Simulation summary

crystal; symmetry; system; functional; remark; result; experiment
YVO4; I41/amd; Pt substituting for Y, 1 in 6; r2SCAN+rVV10; doubtful; theoretical widest band gap in the vicinity of the Fermi level 1.681 eV; undoped YVO4 (I41/amd): band gap = 3.78 eV (optical absorption)
Ba5Cr5O14; P-3m1; -; DFT-HSE06; "not the ground state; doubtful"; theoretical widest band gap in the vicinity of the Fermi level 1.526 eV; -
GaBNP; Pmc21; -; HLE17; -; "theoretical widest band gap in the vicinity of the Fermi level 1.092 eV; theoretical E_LUMO − E_HOMO 1.092 eV"; -
calcium titanium oxide; #74; fluorine incorporated on the oxygen sublattice (F(O)) (4-fold site), 1 in 24; DFT-HSE06; -; "theoretical widest band gap in the vicinity of the Fermi level 3.719 eV; theoretical E_LUMO − E_HOMO 0.000 eV"; undoped CaTiO3 (orthorhombic perovskite, Pnma): band gap = 3.5 eV
ordered Zn₂Sn₀.₅Ge₀.₅O₄; #119; bismuth incorporated on the zinc sublattice (Bi(Zn)), 1 in 8; DFT-HSE06; -; "theoretical widest band gap in the vicinity of the Fermi level 1.833 eV; theoretical E_LUMO − E_HOMO 0.000 eV"; -
Nb₃Sb₂Te₅; #217; tin incorporated on the antimony sublattice (Sn(Sb)), 1 in 8; r2SCAN+rVV10; -; "theoretical widest band gap in the vicinity of the Fermi level 0.843 eV; theoretical E_LUMO − E_HOMO 0.000 eV"; -
3R delafossite YCuO₂; -; indium incorporated on the copper sublattice (In(Cu)), 1 in 13; DFT-HSE06; -; "theoretical widest band gap in the vicinity of the Fermi level 2.081 eV; theoretical E_LUMO − E_HOMO 2.081 eV"; undoped YCuO2 (phase not stated): optical gap = 3.5 eV
Li3IrO4; P-1; Na substituting for Li (site 1 of 2), 1 in 18; r2SCANh; -; "theoretical widest band gap in the vicinity of the Fermi level 1.819 eV; theoretical E_LUMO − E_HOMO 1.819 eV; cell spin magnetic moment 0.000 μB; maximum local spin moment 0.960 μB"; -